DFT results

| crystal | symmetry | case | theory | remark | result | experiment |
|---|---|---|---|---|---|---|
| SiO2 | C2 | - | Vashishta (force field) | - | volume 16.9 Å³/atom | SiO2 (P3221): volume = 12.55 Å³/atom (diffraction) |
| BiNbI8 | C2/m, #12 | - | DFT (LDA) | doubtful: it includes the strain energy of another functional's geometry | energy of formation -0.76 eV/atom | - |
| ZrTi2 | P6/mmm, #191 | - | EAM (force field) | - | lowest optical phonon at the zone centre (negative if imaginary) -65.04 cm⁻¹ | - |
| LiCuTa2O6 | R3, #146 | - | SevenNet-l3i5 (machine-learned potential) | - | volume 11.1 Å³/atom | - |
| GaAl3P2Sb2 | P-4m2, #115 | - | DFT-PBE | - | volume 25.1 Å³/atom | - |
| TiSnSe4 | P3m1, #156 | +1.5% uniaxial strain along [0001] | PET-MAD-S 1.6+D3(BJ) (machine-learned potential) | without LO-TO splitting | top optical phonon 298 cm-1 | - |
| In2Ga5N7 | I-4m2, #119 | - | DFT (LDA) | - | computed smallest direct gap 0.894 eV | - |
| CoNi3GeSi3 | Pm, #6 | +6.75% shear strain between [100] and [010] | DFT-PBE | - | density of states within about 0.2 eV of the Fermi level 0.279 states/eV per atom | - |
| TiO2 | P6_3/mmc, #194 | - | PET-OMAD-S (machine-learned potential) | - | volume 24.1 Å³/atom | TiO2 (P42/mnm): volume = 10.41 Å³/atom (diffraction) |
| Sc3YIn2Ga3Sb9 | P31m | - | MACE-MPA-0 (machine-learned potential) | - | energy of formation -0.31 eV/atom | - |
| Ba3Pb2O7 | Fmmm | on the lattice of Ba3Ti2O7 | AM05 | - | computed band gap 0.58 eV | - |
| In2Al3As4Sb | R3m | - | LAK | - | mean electron mass 0.11 m_e | - |
| CaCu5-type LaNi5 | - | -1% biaxial strain in the (0001) plane | DFT-PBEsol | - | lattice constant a 4.865 Å; lattice constant c 3.947 Å; density 8.874 g/cm³; mean distance to the nearest neighbour 2.487 Å; shortest distance from La to its first shell of neighbours 2.809 Å; longest distance from La to its first shell of neighbours 3.132 Å | unstrained LaNi5 (CaCu5 type, P6/mmm): density = 8.27 g/cm³ (from unit cell); unstrained LaNi5 (P6/mmm): a = 5.017, c = 3.987 Å (quoted from Buschow and van Mal) |
| Na5LiF6 | P-3m1, #164 | - | PW91 | - | energy of formation -2.89 eV/atom | - |
| TaO2 | Fm-3m, #225 | at 6 GPa | DFT-r2SCAN | doubtful: it includes the strain energy of another functional's geometry | enthalpy relative to the rutile structure 237.2 meV/atom | - |
| Ti2C | Fd-3m, #227 | - | DFT-PBEsol | - | density of states within about 0.4 eV of the Fermi level 0.524 states/eV per atom | - |